Calculated properties

The (111) surface of L12 TiZn3 (space group Pm-3m) (4.5 Å film) was studied in WC (remark: doubtful), where its DOS within ~0.2 eV of E_F equals 0.660 states/eV per atom.

Within BLYP, a thin (001)-oriented layer of CoFeNi (~12 Å thick, indexed on the ordered crystal's axes) is found to have a DOS within ~0.2 eV of E_F of 0.913 states/eV per atom, an electron spin polarization in an energy window around E_F of -68.00 % and a highest spin moment of any atom of 2.887 μ_B.

Within rev-vdW-DF2, monoclinic Be2BrCl3 (space group Cm) is found to have a V/N of 23 Å3/atom.

Cd replacing In (CdIn) in monoclinic In2N5Sc3 (space group C2/m) (12.5% Cd substitution) was studied in AM05 (remark: doubtful), where its total magnetization of the cell equals 0.000 μ_B and its highest spin moment of any atom equals 0.000 μ_B.

trigonal CdHgSSe (space group P3m1) was studied in LDA (remark: doubtful), where its G_Hill equals 15.06 GPa, its VRH-averaged elastic modulus E equals 41.86 GPa, its elastic tensor component C11 equals 83.57 GPa, its elastic tensor component C12 equals 56.34 GPa, its elastic tensor component C13 equals 48.05 GPa and its elastic tensor component C33 equals 97.59 GPa.

Within PBE, Al substituting for Si (site 1 of 4) in SnSi2C3 (space group Cm) (1 in 8) is found to have a ΔE_sub of 1.0 eV.

In experiments on MgZn3O4 (alloy, P63mc), the band gap is 3.83 eV (film, optical absorption). MgZn3O4 (space group Cm) was studied in PBE0@PBE, where its calculated lowest direct band-gap energy E_dir equals 3.748 eV.

Neutral interstitial O (O_i) in rhombohedral GeO6SnZn2 (space group R3) (40-atom host supercell, chemical potentials taken from the elemental phases) was studied in LDA (remark: doubtful: it includes the strain energy of another functional's geometry), where its E_form equals 1.3 eV.